DFT results

At the r2SCAN level, Zr6WPt (I4/mmm) (-2.4% uniaxial strain along [110], other dimensions held) shows a mean nearest-neighbour (NN) spacing of 2.906 Å, a min. Zr–1NN distance of 2.859 Å and a longest Zr–X distance (X = first-shell neighbor) of 3.844 Å.

At the PBEsol level, Ca2Au2PSb (No. 156) (at 4 GPa) (remark: without LO-TO splitting) shows a highest optical phonon frequency at Γ of 240 1/cm.

According to SG4, BeZnS2 (Pmc21) has a theoretical smallest direct gap of 3.265 eV.

According to optB88-vdW, AlIn3S4Se2 (No. 8) has a ΔHf of -0.76 eV per atom.

At the LDA level, CuAgCdSnS4 (I-4) (remark: doubtful: it includes the strain energy of another functional's geometry) shows a mixing energy relative to Cu2CdSnS4 and Ag2CdSnS4 in the I-42m structure of -4.076 meV/atom.

At the LDA level, LaGaSe2 (lanthanum gallium selenide) (No. 26) shows a volume per atom of 23.4 Å³ per atom.

At the RPA@r2SCAN level, NbCoCu4 intermetallic (No. 216) shows a ΔHf of 0.08 eV per atom.

According to LDA, Cs3AgBr4 (Pm-3m) has a shear modulus (VRH average) of 6.97 GPa, a VRH Young's modulus of 18.77 GPa, a frequency of the highest optical mode at Γ in the computed cell of 122.3 1/cm, a Poisson's ratio (Voigt–Reuss–Hill average) of 0.347, an isotropic aggregate VP of 2.584 km s⁻¹ and a S-wave velocity of the polycrystalline material of 1.251 km s⁻¹.

According to PBEsol, LiCa2NTe (No. 123) has a shear modulus (VRH average) of 46.43 GPa, a VRH Young's modulus of 110.2 GPa, a single-crystal elastic constant C11 of 130.7 GPa, a single-crystal elastic constant C12 of 25.25 GPa and a single-crystal elastic constant C13 of 31.82 GPa.

According to r2SCAN, defect stannite ZnIn2Se4 (No. 121) has a volume per atom of 27.6 Å³ per atom. As measured, ZnIn2Se4 (I-4) has a volume of 26.60 Å³/atom (diffraction).

According to HSE06, Hg3SeTe2 (No. 5) (remark: doubtful: two programs disagree under PBEsol) has a mean bond length at the Se site for 2-fold coordination of 2.500 Å.

According to PBEsol, LuAu5 intermetallic (No. 216) has a minimum optical phonon frequency ω_min at the Γ point (imaginary modes negative) of -27.48 1/cm.

According to EAM (force field), W4Mo intermetallic (No. 69) has a minimum optical phonon frequency ω_min at the Γ point (imaginary modes negative) of 76.62 1/cm.

At the SCAN+rVV10 level, LiInGe2O6 (No. 146) (remark: doubtful: it includes the strain energy of another functional's geometry) shows a ΔHf of -1.92 eV per atom.

According to HSE06, In2Al4N5P (No. 156) (on the lattice of Ga2Al4N5P) has a DOS within ~0.4 eV of EF of 0.036 states/eV per atom.

According to HSE06, GaNbO4 (gallium niobium oxide) (No. 12) (+4.5% biaxial strain in the (010) plane) has an a of 13.04 Å, a b lattice parameter of 3.648 Å, a c lattice constant of 6.902 Å, a ρ_calc of 4.814 g/cm³, a mean nearest-neighbour (NN) spacing of 1.875 Å and a min. Ga–1NN distance of 1.926 Å. Measurements on GaNbO4 (C2/m) find a = 12.66, b = 3.792, c = 6.615 Å (diffraction, on the paper's own axes).

At the r2SCAN level, Co2CuSi2 (cobalt copper silicide) (No. 127) shows an a of 6.551 Å, a c lattice constant of 2.568 Å, a ρ_calc of 7.160 g/cm³ and a mean nearest-neighbour (NN) spacing of 2.336 Å.

According to SCAN+rVV10, HfZr2Se3S3 (No. 1) has a directionally averaged hole effective mass (harmonic mean) of 0.665 m_0 and a mixing energy relative to HfZr2Se6 and HfZr2S6 in the P-31m structure of 1.906 meV/atom.

At the r2SCAN level, Mg2SnPbPAs3 (No. 1) shows a volume per atom of 27.7 Å³ per atom.

According to r2SCAN+D3(BJ), Ru2Si3 (ruthenium silicide) (No. 139) has a volume per atom of 12.7 Å³ per atom. In experiments on Ru2Si3 (P-4c2), the volume is 13.47 Å³/atom (diffraction).

At the r2SCAN level, Ca2CdNSb (No. 123) shows a theoretical energy band gap of 0.00 eV.

According to vdW-DF, BaIr (R-3m) has a DOS within ~0.2 eV of EF of 1.450 states/eV per atom, a Fermi velocity averaged over the Fermi surface of 2.560 10⁵ m/s and a maximum atom-resolved spin moment of 0.000 Bohr magnetons.

According to PBEsol, RbCaCO3F (No. 187) has a ΔHf of -2.49 eV per atom.

At the LDA level, GaGe2Sb (No. 122) shows a DOS within ~0.2 eV of EF of 0.040 states/eV per atom.

At the HSE06 level, MgSc2O4 (magnesium scandium oxide) (No. 227) shows a theoretical smallest direct gap of 5.726 eV.

At the HSE06 level, rhombohedral LaGaO3 (+2.4% biaxial strain in the (0001) plane) shows a theoretical energy band gap of 4.97 eV. As measured, unstrained LaGaO3 (Pnma) has a band gap of 4.4 eV.

At the SevenNet-l3i5 (machine-learned potential) level, ZrAuHg4 intermetallic (No. 191) shows a bulk modulus K of 76 GPa.

At the PBEsol level, Sc4S2TeSeH4 (No. 12) shows a ΔHf of -1.28 eV per atom.

According to PBEsol, BaHgSe2 (barium mercury selenide) (No. 38) (+2% uniaxial strain along [100], other dimensions held) (remark: doubtful) has an average ε∞ of 8.225 and an isotropically averaged refractive index n(λ → ∞) of 2.868.

At the SevenNet-0 (machine-learned potential) level, delta′-Ti2N shows a volume per atom of 12.7 Å³ per atom. In experiments on it, the volume is 12.58 Å³/atom (diffraction).

At the PBEsol level, NaPbIrH6 (sodium lead iridium hydride) (No. 156) shows a single-crystal elastic constant C44 of 0.14 GPa.

According to LAK, FrK2F3 (francium potassium fluoride) (No. 164) (-1.2% uniaxial strain along [0001]) has a volume per atom of 21.6 Å³ per atom.